BYNO [P4/mmm, tetragonal] (67% unlike-species pairs, P4/mmm ordering) was studied in PET-OMat-S (machine-learned potential), where its configurational energy (Fm-3m ordering taken as zero) equals 37.56 meV atom⁻¹.
LiBaP [P-62m, hexagonal] was studied in PBEsol, where its lowest optical-branch frequency at the BZ center (negative for an imaginary mode) equals 74.19 1/cm.
Within RPBE, Ge5Si7 [Cm] is found to have a hole eff. mass (directional harmonic avg.) of 0.165 m₀.
ordered PbHf₀.₅Ti₀.₅O₃ [R3m, rhombohedral] was studied in PBEsol, where its hole eff. mass (directional harmonic avg.) equals 0.595 m₀ and its structural energy difference relative to the Amm2 form equals -2.93 meV atom⁻¹.
Within SevenNet-l3i5 (machine-learned potential), InAl₂Sb₂As [P3m1, trigonal] is found to have a second-order elastic constant C44 of 16.13 GPa.
CsCrS₂ [R-3m, rhombohedral] was studied in HSE06, where its largest on-site spin moment equals 2.894 μ_B.
Measurements on Cd0.25Zn0.75S (alloy, P63mc) find a band gap of 3.2 eV (film, optical absorption). Within HSE06@PBE, CdZn3S4 [P3m1] is found to have a theoretical energy gap of 2.5 eV.
A two-dimensional structure of ZrSnSe₄ was studied in PBE, where its average DOS within approximately ±0.2 eV of the Fermi level equals 0.222 states/eV per atom.
Within PBEsol, ordered Sn₀.₇₅Si₀.₂₅S₂ [Pmmm, orthorhombic] is found to have an average DOS within approximately ±0.4 eV of the Fermi level of 0.182 states/eV per atom.
Within PBE, RuCu₂ [Fm-3m, cubic] (using the CoCu₂ cell parameters) is found to have a net magnetization of 0.6 μB/atom.
OsIrSe₄ [P2/m, monoclinic] (1 GPa) was studied in rVV10, where its lattice parameter a equals 5.251 Å, its lattice constant b equals 3.681 Å, its c-axis lattice parameter equals 6.472 Å, its density equals 9.270 g cm⁻³, its ⟨d_NN⟩ equals 2.529 Å and its shortest Os–X distance (X in the first shell) equals 2.523 Å.
Measurements on Si0.5Ge0.5 (alloy, amorphous) find an optical gap of 1.45 eV (film, hydrogenated a-Si,Ge:H, about 50 at.% Ge, glow discharge, Tauc plot). ordered Si₀.₅Ge₀.₅ [Imm2, orthorhombic] (uniaxial strain ∥ [100]: +1.6%) was studied in HSE06, where its theoretical energy gap equals 0.8 eV.
FeCo₆Pt₇ [P4/mmm, tetragonal] was studied in EAM (force field) (remark: without LO-TO splitting), where its ω_max(Γ) equals 244 1/cm.
Within r2SCAN, BeCo2Si [Fm-3m] is found to have a theoretical energy gap of 0.0 eV.
ordered MnSe₀.₂₅Te₀.₇₅ [P4mm, tetragonal] was studied in PBE, where its theoretical E_g (direct) equals 0.640 eV.
MoFe₂Al [Fm-3m, cubic] was studied in r2SCAN (remark: not the ground state; doubtful: the cell isn't fully relaxed), where its largest on-site spin moment equals 1.704 μ_B.
Cs2MnSnTe4 [Fddd] was studied in BLYP, where its net magnetization equals 0.6 μB/atom.
Within PBE, MnGe₄Se₂Te₃ [I4mm, tetragonal] is found to have a net magnetization of 0.5 μB/atom.
ordered NbAs₀.₂₅P₀.₇₅ [Cm, monoclinic] ((100) plane strained biaxially by +1.6%) was studied in PBE, where its d_max from P to its first coordination shell equals 2.605 Å and its lattice strain perpendicular to the (100) planes equals -1.418 %.
Within PBEsol, Li₄NbZn₃O₈ [R-3m, rhombohedral] is found to have a formation energy per atom of -1.9 eV per atom.
Within HSE06@PBE, SnGe3Se2S2 [Pm] is found to have a theoretical E_g (direct) of 1.555 eV.
Within GFN1-xTB (tight binding), a two-dimensional structure of W₃SSe₅ is found to have a theoretical E_g (direct) of 2.068 eV.
Sc3AlN4 [C2/m] (+2.25% shear strain between [100] and [010]) was studied in PBE, where its ⟨d_NN⟩ equals 2.154 Å, its shortest Al–X distance (X in the first shell) equals 2.104 Å and its d_max from Al to its first coordination shell equals 2.187 Å.
CuAl [Pm-3m, cubic] (using the NiAl cell parameters) was studied in r2SCAN, where its K_0 equals 201 GPa.